First-principles data

Formula	Symmetry	Case	Method	V/N [Å^3/atom]	expt.
Ga3AlSb4	Cm	-	PBEsol+D3(BJ)	28.3	-
Ga3NPAs	Cm	(001) in-plane biaxial strain of +0.5%	PET-MAD-S 1.6 (machine-learned potential)	17.7	-
Zr2GeSiO8	I-4	-	rigid-ion Morse (force field)	10.2	-
Al	Im-3m	-	PBEsol	16.6	Al (Fm-3m): volume = 16.41 Å³/atom (diffraction)
lanthanum aluminum oxide (LaAlO3)	P3m1	-	SevenNet-l3i5 (machine-learned potential)	13.8	LaAlO3 (Pm-3m): volume = 11.08 Å³/atom (diffraction)
Li2CaSiO4	I-42m	under 2.5 GPa pressure	PBEsol	9.9	Li2CaSiO4 (I-42m) at ambient pressure: volume = 10.33 Å³/atom (diffraction)
ScGeBi3S7	P3m1	-	r2SCAN+rVV10	24.0	-
La2PtTiS6	Fm-3m	-	PBE	21.4	-